Simulation summary

Al2Fe3Mn in Cmmm by r²SCAN -> formation energy per atom -0.17 eV per atom
Hf8CaO17 in R3 by r²SCAN -> formation energy per atom -3.71 eV per atom
Hf2TeO6 in P2_1 by r²SCAN -> formation energy per atom -2.83 eV per atom
Zr3NS4 in R-3m by r²SCAN -> formation energy per atom -1.74 eV per atom
RhZrGe2 in Pbam by r²SCAN -> formation energy per atom -0.75 eV per atom
ordered ZnGa0.6Al0.4AsS in Pmm2 by r²SCAN -> formation energy per atom -0.74 eV per atom
Hg2Ag2SiSeS4 in C2 by r²SCAN -> formation energy per atom -0.36 eV per atom
KInSe in Cmcm by r²SCAN+rVV10 -> formation energy per atom -0.98 eV per atom
In7Zr10N15 in P-3m1 by GGA-PBEsol -> formation energy per atom -1.19 eV per atom
BiCa2SrN in P4/mmm by GGA-PBEsol -> formation energy per atom -1.04 eV per atom
WSnKCs4O3F9 in Pm by r²SCAN -> formation energy per atom -2.88 eV per atom
Hf2ThSe6 in P-31m by r²SCAN+rVV10 -> formation energy per atom -1.63 eV per atom
Ni4ScGe in F-43m by r²SCAN -> formation energy per atom -0.32 eV per atom
ScSb in P6_3/mmc by r²SCAN+rVV10 -> formation energy per atom -1.12 eV per atom; vs observed: ScSb (Fm-3m): formation enthalpy -224 kJ/mol (298 K, direct synthesis calorimetry)
Au3Cu in I4/mmm by r²SCAN -> formation energy per atom -0.02 eV per atom; vs observed: Au3Cu (phase not stated): formation enthalpy -16.1 kJ/mol, or -0.0417 eV/atom (298 K)
Ti6NaO12 in C2/m, no spin by r²SCAN -> formation energy per atom -3.22 eV per atom
Nd3Cu2TiPO28S3Te4 in P1 by r²SCAN+U -> formation energy per atom -2.06 eV per atom
Sc2SrSe4 in P2/m, no spin by HSEsol -> formation energy per atom -2.06 eV per atom
rhombohedral K2Sn2O3 in R-3m by r²SCAN+rVV10 -> formation energy per atom -1.63 eV per atom
Sr3AcO3N in Immm by PBE0 -> formation energy per atom -2.34 eV per atom
La3Ba5Sb6 in P2_1 by r²SCAN+rVV10 -> formation energy per atom -1.36 eV per atom
GaRu2As in P2_1 by r²SCAN -> formation energy per atom -0.27 eV per atom
SnZnLiSbO6 in R3 by r²SCAN+rVV10 -> formation energy per atom -1.85 eV per atom
InTi36MgSi16N18 in Amm2 by r²SCAN -> formation energy per atom -1.28 eV per atom